First-principles data

Q: What does PBE+D2 give for In4SbPAs2 (No. 6)?
A: The computed bandgap energy is 0.00 eV.

Measurements on bulk CdSnO3 (Pnma) find a band gap of 3.0 eV (powder).
Task: estimate the PBEsol result for a (001)-oriented surface of CdSnO3 (No. 12) (21.1 Å film).
Answer: computed bandgap energy 0.85 eV

Q: What does HSE06@PBE give for CaSO4 (No. 216)?
A: The computed bandgap energy is 6.68 eV.

Task: estimate the r2SCAN result for a (110)-oriented surface of Ti2GaAl (No. 47) (9.3 Å film).
Answer: computed bandgap energy 0.00 eV

Task: estimate the PBE result for the (001) surface of Hf2ZrCN2 (I4/mmm) (20.8 Å film).
Answer: computed bandgap energy 0.00 eV

Q: What does PBE give for a (11-20)-oriented surface of InBP2 (No. 160) (3.7 Å film)?
A: The computed bandgap energy is 1.17 eV.

Q: What does rVV10 give for a (111)-oriented surface of fluorite-type CoSi2 (No. 225) (12.4 Å film)?
A: The computed bandgap energy is 0.00 eV.

Task: estimate the revPBE result for the (110) surface of beta-LiPb (Pm-3m) (7.4 Å film).
Answer: computed bandgap energy 0.00 eV

Q: What does PBE0 give for a (11-20)-oriented surface of In4AlP3Sb2 (No. 160) (8.6 Å film)?
A: The computed bandgap energy is 2.27 eV.

Measurements on bulk Al4SiO8 (mullite, Pbam) find a band gap of 7.7 eV (single crystal, electron energy loss).
Task: estimate the RPBE result for a (001)-oriented surface of Al4SiO8 (No. 12) (7.4 Å film).
Answer: computed bandgap energy 2.53 eV

Q: What does RPBE give for cubic perovskite SrZrO3?
A: The computed bandgap energy is 3.23 eV.

Task: estimate the r2SCAN result for Ba2TiSnO6 (No. 123).
Answer: computed bandgap energy 2.92 eV

In experiments on bulk AuGa2 (CaF2 type, Fm-3m), the band gap is 0 eV (a metal, no gap).
Q: What does PBE give for a (111)-oriented surface of fluorite-type AuGa2 (7.0 Å film)?
A: The computed bandgap energy is 0.00 eV.

Q: What does PBE0@PBE give for the (11-20) surface of GaAlN2 (R3m) (4.7 Å film)?
A: The computed bandgap energy is 3.34 eV.

Task: estimate the PBE+D3(BJ) result for a (11-20)-oriented surface of Al3PAs2 (No. 156) (8.0 Å film).
Answer: computed bandgap energy 1.22 eV

Task: estimate the PBE result for a (11-20)-oriented surface of Ag2In (No. 160) (7.6 Å film).
Answer: computed bandgap energy 0.00 eV